Computed values

According to DFT-HSE06, Ba1 N2 Si1 [Cmce] has a volume of 15.2 Å³/atom. When it is measured, the volume is 15.09 Å³/atom (150 K, diffraction).

At the r2SCAN+rVV10 level, Sc2 Te1 [Pnma] shows a volume of 23.4 Å³/atom.

At the r2SCAN+rVV10 level, Nb1 Ta1 Te4 [P1] shows a volume of 26.6 Å³/atom.

At the r2SCAN+rVV10 level, Ge1 K1 P1 [P63mc] shows a volume of 24.8 Å³/atom.

According to DFT-r2SCAN, In5 Rh2 [C2/m] has a volume of 20.4 Å³/atom.

At the DFT-r2SCAN level, ζ-Cu10Sb3 shows a volume of 14.2 Å³/atom.

At the DFT-r2SCAN level, Mg3 Ni2 Ti1 [Fd-3m] shows a volume of 16.0 Å³/atom.

At the HSEsol level, Cd8 Mg7 S8 Se8 Sn1 [Cm] shows a volume of 25.6 Å³/atom.

At the r2SCAN+U level, beta-sodium ferrite shows a volume of 13.6 Å³/atom. Experiment gives NaFeO2 (Pna21) a volume of 13.60 Å³/atom (diffraction).

At the DFT-r2SCAN level, CaOsO3 [Pnma] shows a volume of 11.5 Å³/atom.

At the DFT-r2SCAN level, Sr4Cu2O7 [Cmmm] shows a volume of 16.5 Å³/atom.

At the DFT-r2SCAN level, Co3 Ga2 Ge1 [Cmmm] shows a volume of 11.7 Å³/atom.